Computed values

51R-carborundum, [0001] axis strained uniaxially by -0.75% / r²SCAN / average volume per atom: 10.3 Å3/atom [lab value: unstrained SiC (51-layer polytype, R3m): volume = 10.34 Å³/atom (diffraction)]